Formula; Symmetry; System; Functional; Remark; Result; measured
MoN; P63/mmc; (0001)-plane biaxial strain: -2.4%; r²SCAN; -; relative change in the (0001) interplanar spacing 1.378 %; -
MoW2ZrN4; P3m1; -; PBEsol; -; average volume per atom 10.3 Å³/atom; -
double perovskite FeCrLa2O6; R-3; -; MACE-MPA-0+D3(BJ) (machine-learned potential); -; average volume per atom 12.2 Å³/atom; -
half-Heusler CoNbSb; F-43m; -; r²SCAN; doubtful: the average over energy may be far from the value at the Fermi level itself, and can even change the other way; electronic DOS in a window of about ±0.2 eV centered on the Fermi energy 1.433 states/eV per atom; -
h-BN; P63/mmc; under biaxial strain of +3% in the (0001) plane, other dimensions fixed; LDA; -; m_e* 0.49 mₑ; -
InScH2F2; R3m; -; rev-vdW-DF2; -; "ρ 3.526 g/cm3; mean nearest-neighbour (NN) spacing 2.040 Å; length of lattice vector a 3.458 Å; unit-cell edge length c 27.25 Å; average of the 3 shortest interatomic distances from the In site 2.179 Å"; -
Co2SiGe; Pmc21; -; PBE; -; "length of lattice vector a 3.045 Å; lattice constant b 6.083 Å; unit-cell edge length c 5.372 Å; ρ 7.295 g/cm3; mean nearest-neighbour (NN) spacing 2.310 Å; shortest Ge–neighbor distance in the first coordination shell 2.334 Å"; -
Sn7Si; Cm; (001)-plane biaxial strain: -0.75%; PBEsol; -; "length of lattice vector a 16.64 Å; lattice constant b 4.479 Å; unit-cell edge length c 7.837 Å; ρ 5.497 g/cm3; mean nearest-neighbour (NN) spacing 2.709 Å; shortest Si–neighbor distance in the first coordination shell 2.628 Å"; -
AlTa4C3 MAX phase; -; (0001)-plane biaxial strain: -1.2%; r2SCAN+SOC; -; theoretical bandgap energy 0.00 eV; unstrained AlTa4C3 (β, P63/mmc): band gap 0 eV (metallic, no gap)
MgSe; P63mc; -; SevenNet-0 (machine-learned potential); -; average volume per atom 27.0 Å³/atom; -
Co3Ta3Ge2Si; P21/m; -; PBE; -; formation enthalpy -0.49 eV atom⁻¹; -
FePtNi6; Pmm2; +2% biaxial strain in the (010) plane; revPBE; -; "electronic DOS in a window of about ±0.2 eV centered on the Fermi energy 1.275 states/eV per atom; spin polarization ratio near the Fermi energy -71.28 %; maximum site-projected spin moment 2.963 μ_B"; -
AlGaIn2N4; P3m1; -; PBE; -; "C33 294.8 GPa; C44 58.32 GPa"; -
BAs; F-43m; in the BP lattice; WC; -; directionally averaged hole effective mass (harmonic mean) 0.231 mₑ; -
Ti2Ga6C; Fm-3m; -; PET-OMat-S (machine-learned potential); -; average volume per atom 15.6 Å³/atom; -
InHg2AgY4; R-3m; -; PBEsol; without LO-TO splitting; highest-frequency Γ mode without LO–TO splitting 145 cm-1; -
FeTi2S4; C2/m; +3% biaxial strain in the (001) plane; SevenNet-0 (machine-learned potential); -; average volume per atom 16.6 Å³/atom; -
Mn2CoAgSb2; R3m; -3% uniaxial strain along [11-20]; PBE; -; "electronic DOS in a window of about ±0.2 eV centered on the Fermi energy 0.337 states/eV per atom; spin polarization ratio near the Fermi energy 69.87 %; maximum site-projected spin moment 3.844 μ_B; E_strain 3.719 meV/atom; axial stress under uniaxial loading (tensile positive) -2.047 GPa"; -
AgLaOSe; I41md; -; BLYP; -; theoretical bandgap energy 0.79 eV; -
Ni3Co; Cmmm; (001)-plane biaxial strain: +1%; MACE-MPA-0 (machine-learned potential); -; "E_strain 2.844 meV/atom; mean in-plane stress (negative in compression) 4.099 GPa"; -
SnGeSi6O16; C2; -; rigid-ion Morse (force field); -; average volume per atom 14.8 Å³/atom; -
MgSnS2; P4mm; -; HSE06; -; theoretical bandgap energy 1.23 eV; -
PtZrSi; Pnma; -; r²SCAN; -; average volume per atom 16.4 Å³/atom; volume 16.17 Å³/atom (295 K, diffraction)
GaInNSb; R3m; -; MACE-MPA-0 (machine-learned potential); -; average volume per atom 22.2 Å³/atom; -